First-principles data

At the HSE06 level, Mg2Nb2VO8 (space group C2/c) shows a calculated minimum direct band gap of 1.85 eV. According to r²SCAN, UPtAl (space group P-62m) has a magnetic moment per atom of 0.00 μ_B/atom. In the lab, it shows a saturation moment per atom of 0.46 μB (magnetisation along the easy c axis). At the r2SCAN+rVV10 level, NbAlB4 (space group P6/mmm) shows a magnetic moment per atom of 0.00 μ_B/atom. At the r²SCAN level, the (110) Hf2TiN3 surface (space group I4/mmm) shows a work function Φ of 2.22 eV. According to the study of doping limits (r2SCAN+rVV10, against HSE06's band edges), GeAs2Se4 (space group Cm) has a p-type Fermi level limit above Ev of 0.27 eV and an n-type doping limit below the CBM of 0.88 eV. At the r²SCAN level, Ti3GeC2 MAX phase shows a magnetic moment per atom of 0.00 μ_B/atom. According to r²SCAN, ordered Sn0.875Ge0.125O2 (space group Immm) has a bulk modulus of 210 GPa. At the r²SCAN level, Th4GeAs3 (space group Pm-3m) shows an elastic shear modulus of 54 GPa and an E-modulus of 138 GPa. According to r²SCAN, the (110) chalcopyrite CuAlS2 surface has a surface energy of 0.64 J m-2. According to r²SCAN, the (11-20) SrZn2As2 surface (space group P-3m1) (remark: on (11−20), next to As, Sr and Zn) has an Ea(H2(g) dissociative adsorption, r2SCAN) of 0.676 eV, a H2 dissociation barrier relative to the adsorbed molecule at the r2SCAN level of 0.78 eV, a DFT-r2SCAN transition-state energy for bond cleavage in H2 of 0.68 eV and a r2SCAN energy of H2 fragments coadsorbed on neighboring sites of 0.00 eV. According to r²SCAN, the (110) Ta3Zn3N surface (space group Fd-3m) has a work function Φ of 4.42 eV. At the r²SCAN level, Co2ZnSi (space group P4/mmm) shows an average energy of a set of vacancies of 1.07 eV. According to r²SCAN, the (11-20) Zr2SiN surface (space group P63/mmc) has a work function Φ of 3.11 eV. According to r2SCANh, Bi15GaZr8O40 (space group P1) has a volume of 13.3 Å3/atom. According to r²SCAN, the (001) Mg2Zr2Ti surface (space group I4/mmm) (remark: on (001), C next to Mg, H to Zr) has a r2SCAN energy of CH4 fragments coadsorbed on neighboring sites of 0.32 eV. According to r²SCAN, L10-ordered FeAu has a formation energy from the elements of 0.11 eV/atom.